Relaxed structures from a DFT study of wurtzite CdSe (P63mc) with In on 1.39% of the Cd sites (2.4×10²⁰ cm⁻³); periodic array of neutral dopants, at the undoped r2SCAN+rVV10 lattice

They can include metastable forms, forms that only their symmetry keeps from distorting, and reference structures, such as a clean host or a free molecule. Many lattices were held, and may come from another functional.

A doped cell (71 Cd, 1 In and 72 Se atoms), relaxed in r2SCAN on the undoped crystal's lattice:
144
Lattice="0 14.9521 0 -12.9489 7.476 0 0 0 21.1292" pbc="T T T"
Cd -4.344 2.513 0.019
In 0 2.492 0.004
Cd -6.476 6.231 0.009
Cd -2.19 6.244 0.019
Cd -8.605 9.989 0.019
Cd -4.316 9.968 0.003
Cd 0 9.966 0.009
Cd -10.759 13.72 0.019
Cd -6.473 13.707 0.009
Cd -2.154 13.671 0.019
Cd -8.633 17.444 0.003
Cd -10.795 21.147 0.019
Se 0 2.492 2.623
Se -6.477 6.232 2.648
Se -4.316 9.968 2.645
Se 0 9.965 2.648
Se -6.472 13.708 2.648
Se -8.633 17.444 2.645
Se -4.318 2.497 2.652
Se -2.164 6.229 2.652
Se -8.63 9.973 2.652
Se -10.785 13.705 2.652
Se -2.155 13.702 2.652
Se -10.794 21.178 2.652
Cd -4.326 4.99 3.543
Cd 0 5.021 3.536
Cd -10.759 8.704 3.536
Cd -6.467 8.72 3.534
Cd -2.16 8.729 3.534
Cd 0 12.449 3.543
Cd -8.623 12.466 3.543
Cd -4.322 12.455 3.534
Cd -10.789 16.205 3.534
Cd -6.482 16.196 3.534
Cd -2.19 16.18 3.536
Cd -8.627 19.931 3.534
Se -2.153 1.249 6.166
Se -8.633 4.985 6.173
Se -4.316 4.984 6.18
Se 0 4.978 6.166
Se -10.796 8.725 6.166
Se -6.475 8.722 6.173
Se -2.158 8.721 6.173
Se -8.633 12.46 6.18
Se -4.316 12.461 6.173
Se 0 12.461 6.18
Se -10.791 16.197 6.173
Se -6.474 16.198 6.173
Cd 0 2.492 7.06
Cd -10.789 6.229 7.053
Cd -6.476 6.231 7.053
Cd -2.158 6.232 7.053
Cd -8.631 9.967 7.053
Cd -4.316 9.968 7.052
Cd 0 9.966 7.053
Cd -10.79 13.708 7.053
Cd -6.473 13.707 7.053
Cd -2.16 13.705 7.053
Cd -8.633 17.444 7.052
Cd -4.318 17.443 7.053
Se -4.316 2.492 9.695
Se 0 2.492 9.698
Se -10.791 6.231 9.695
Se -6.474 6.23 9.696
Se -2.158 6.23 9.695
Se -8.633 9.968 9.695
Se -4.316 9.968 9.695
Se 0 9.968 9.696
Se -10.791 13.706 9.695
Se -6.475 13.706 9.696
Se -2.158 13.707 9.695
Se -8.633 17.444 9.695
Cd -8.632 4.984 10.568
Cd -4.317 4.984 10.568
Cd 0 4.986 10.568
Cd -10.789 8.721 10.568
Cd -6.474 8.722 10.568
Cd -2.158 8.723 10.568
Cd -8.632 12.46 10.568
Cd -4.317 12.46 10.568
Cd 0 12.46 10.568
Cd -10.791 16.199 10.568
Cd -6.475 16.198 10.568
Cd -2.159 16.197 10.568
Se -8.632 4.984 13.215
Se -4.316 4.984 13.217
Se 0 4.986 13.217
Se -10.789 8.721 13.217
Se -6.474 8.722 13.215
Se -2.158 8.722 13.215
Se -8.633 12.46 13.217
Se -4.316 12.46 13.215
Se 0 12.46 13.217
Se -10.79 16.198 13.215
Se -6.475 16.198 13.215
Se -2.16 16.197 13.217
Cd -4.319 2.492 14.083
Cd 0 2.492 14.074
Cd -10.79 6.228 14.083
Cd -6.475 6.23 14.083
Cd -2.159 6.232 14.083
Cd -8.63 9.968 14.083
Cd -4.316 9.968 14.084
Cd 0 9.967 14.083
Cd -10.789 13.708 14.083
Cd -6.474 13.706 14.083
Cd -2.159 13.704 14.083
Cd -8.633 17.444 14.084
Se 0 2.492 16.735
Se -6.477 6.231 16.732
Se -2.16 6.233 16.739
Se -8.629 9.968 16.739
Se -4.316 9.968 16.734
Se 0 9.965 16.732
Se -10.788 13.709 16.739
Se -6.472 13.708 16.732
Se -2.16 13.703 16.739
Se -8.633 17.444 16.734
Se -4.32 17.444 16.739
Se -10.789 21.179 16.739
Cd -8.628 4.98 17.604
Cd -4.322 4.987 17.597
Cd 0 4.988 17.569
Cd -10.787 8.72 17.569
Cd -6.469 8.72 17.604
Cd -2.159 8.728 17.604
Cd -8.627 12.463 17.597
Cd -4.321 12.456 17.604
Cd 0 12.453 17.597
Cd -10.79 16.204 17.604
Cd -6.48 16.196 17.604
Cd -2.162 16.196 17.569
Se -4.318 4.985 20.247
Se -8.631 12.461 20.247
Se 0 12.458 20.247
Se -2.136 1.259 20.264
Se -8.634 4.991 20.253
Se 0 4.958 20.264
Se -10.813 8.735 20.264
Se -6.481 8.72 20.253
Se -2.153 8.717 20.253
Se -4.315 12.467 20.253
Se -10.796 16.193 20.253
Se -6.468 16.196 20.253
